DFT results

When tetragonal TlCl2 in I-42m is calculated with r²SCAN+rVV10, the volume is 32.5 Å³/atom.

When orthorhombic Cs2CoO3 in Cmcm is calculated with r²SCAN+U, the volume is 22.4 Å³/atom.

We ran r²SCAN+D4 on monoclinic gold(III) chloride (AuCl3) in P21/c and found that its volume is 26.5 Å³/atom. Measurements on AuCl3 (P21/c) find a volume of 26.81 Å³/atom (diffraction).

When K2BaSrAs2 in P21/m is calculated with r²SCAN+rVV10, the volume is 34.8 Å³/atom.

We ran r2SCAN on orthorhombic Ho4OsCu3 in Cmmm and found that its volume is 20.0 Å³/atom.

We ran r²SCAN+U+rVV10 on MnRuBr6 in C2 and found that its volume is 27.6 Å³/atom.

When monoclinic TlCrCl3 in C2/c is calculated with r²SCAN+U, the volume is 25.0 Å³/atom.

We ran r2SCAN on orthorhombic diniobium nitride (Nb2N) in Pnnm (nonmagnetic calculation) and found that its volume is 13.5 Å³/atom.